We ran r2SCAN+rVV10 on trigonal ordered Rb0.5Na2.5As (P3m1) and found that its volume is 28.0 Å³ per atom.

When rhombohedral Sb3Se4 (R-3m) is calculated with r2SCAN+rVV10, the volume is 27.1 Å³ per atom.

We ran r2SCAN on triclinic Zr7TaO16 (P1) and found that its volume is 11.3 Å³ per atom.

We ran r2SCAN on orthorhombic CsCu3Te3 (Cmcm) and found that its volume is 30.2 Å³ per atom.

We ran r2SCAN on rhombohedral Ag3BiTe3 (R-3) and found that its volume is 28.8 Å³ per atom.

We ran HSE06 on tetragonal GeMoO4 (I4_1md) and found that its volume is 10.3 Å³ per atom.

We ran r2SCAN+rVV10 on tetragonal ordered Mg0.6Hg0.4Se (I-4m2) and found that its volume is 27.2 Å³ per atom.

We ran r2SCAN on tetragonal ScMgCo4B4 (I4_1/amd) (spin-paired calculation) and found that its volume is 9.8 Å³ per atom.

When tetragonal Nb5GaSi2 (I4/mcm) is calculated with r2SCAN, the volume is 16.4 Å³ per atom.

We ran HSE06 on rhombohedral GaGeSe (R-3m) and found that its volume is 26.0 Å³ per atom.

We ran HSE06 on Bi2CuFeO6 (R3) and found that its volume is 12.1 Å³ per atom.

When hexagonal AcIr6Si4 (P-6m2) is calculated with r2SCAN, the volume is 15.3 Å³ per atom.

In the lab, Na2Al2O(BO3)2 (P-31c) shows a volume of 11.78 Å³/atom (diffraction). We ran r2SCAN on trigonal Na2Al2O(BO3)2 (P-31c) and found that its volume is 11.8 Å³ per atom.

We ran r2SCAN+rVV10 on cubic Sr6In2O (Fm-3m) and found that its volume is 33.0 Å³ per atom.

We ran r2SCAN+U on normal spinel Mg2SnO4 (Fd-3m) and found that its volume is 11.2 Å³ per atom.

When orthorhombic Hf2ZrAlN (Cmcm) is calculated with r2SCAN, the volume is 16.9 Å³ per atom.

We ran r2SCAN on tetragonal FeNiPt2 (P4/mmm) and found that its volume is 13.5 Å³ per atom.

We ran r2SCAN on Ca3Ag5 (P-62m) and found that its volume is 23.9 Å³ per atom.

When tetragonal HfTiAs (I4/mmm) is calculated with r2SCAN, the volume is 17.2 Å³ per atom.

We ran r2SCAN on trigonal Y3ZnGa2 (P-3m1) and found that its volume is 22.6 Å³ per atom.

When Ge5F12 (P21/c) is measured, the volume is 15.12 Å³/atom (diffraction). When monoclinic Ge5F12 (P2_1/c) is calculated with r2SCAN, the volume is 15.1 Å³ per atom.

When rhombohedral Tl2BaO2 (R-3m) is calculated with r2SCAN+rVV10, the volume is 22.2 Å³ per atom.

When Pd5Zn2Al (Pbam) is calculated with r2SCAN, the volume is 14.2 Å³ per atom.

When triclinic Ca7GaMo8O32 (P1) is calculated with r2SCANh, the volume is 12.9 Å³ per atom.